LiAcBiH (P3m1) was studied in r²SCAN, where its cell volume per atom equals 22.1 Å³ per atom.
Within r²SCAN, La2PdPt3Zn4 (P-4m2) is found to have a cell volume per atom of 19.2 Å³ per atom.
Within r2SCAN+rVV10, AgLiKBr3 (P2_1/m) is found to have a cell volume per atom of 27.1 Å³ per atom.
Within r²SCAN, Ni2EuP2 (I4/mmm) is found to have a cell volume per atom of 14.6 Å³ per atom. Experimentally, it has a volume of 14.68 Å³/atom (diffraction).